| Formula | Symmetry | System | Theory | Remark | Result | measured |
|---|---|---|---|---|---|---|
| MoSSe | - | sheet, -2% biaxial strain in its plane | rSCAN | - | electron affinity 4.02 eV | - |
| SnTiSr2O6 | I4/m | +3% strain applied along the [110] axis | PBE | - | energy relative to the unstrained cell 7.175 meV/atom; uniaxial stress, positive in tension 5.904 GPa | - |
| Co3Ru | R-3m | - | SevenNet-l3i5 (machine-learned potential) | - | volume 11.9 Å³ per atom | - |
| AlOs2V | Fm-3m | - | r²SCAN+rVV10 | - | density of states within about 0.2 eV of the Fermi level 0.177 states/eV per atom; mean Fermi velocity 4.115 10⁵ m/s | - |
| Pt2CuHg | Fm-3m | - | r2SCAN | doubtful: it includes the strain energy of another functional's geometry | formation energy -0.01 eV per atom | - |
| GeBi2S2Te2 | R3m | - | LDA | - | density of states within about 0.2 eV of the Fermi level 0.135 states/eV per atom | - |
| MgSn5O6 | Pm | - | rSCAN | - | hole mass (harmonic mean over directions) 0.860 m_e | - |
| GeF4 | I4/mmm | at 2 GPa | HSE06@PBE | - | calculated smallest direct gap 6.421 eV | - |
| PdRuMn6 | P-6m2 | - | MACE-MPA-0 (machine-learned potential) | without LO-TO splitting | highest zone-center phonon frequency 216 cm⁻¹ | - |
| ordered GaTe0.5Se0.5 | R3m | - | revPBE+D3(BJ) | - | calculated smallest direct gap 0.243 eV | GaTe0.5Se0.5 (alloy, monoclinic, C2/m): band gap 1.8 eV (nanostructure, photoluminescence) |
| Ta6C2N | P312 | (0001) in-plane biaxial strain of -0.75% | PBE | - | density of states within about 0.2 eV of the Fermi level 0.305 states/eV per atom; energy relative to the unstrained cell 2.315 meV/atom; mean in-plane stress, positive in tension -3.752 GPa | - |
| Ga2AlMn2 | Cmmm | - | PBE | - | density 6.412 g/cm³; mean distance to the nearest neighbour 2.596 Å; lattice constant a 3.800 Å; lattice constant c 2.743 Å; mean distance from the Ga site to its 2 nearest neighbours 2.534 Å | - |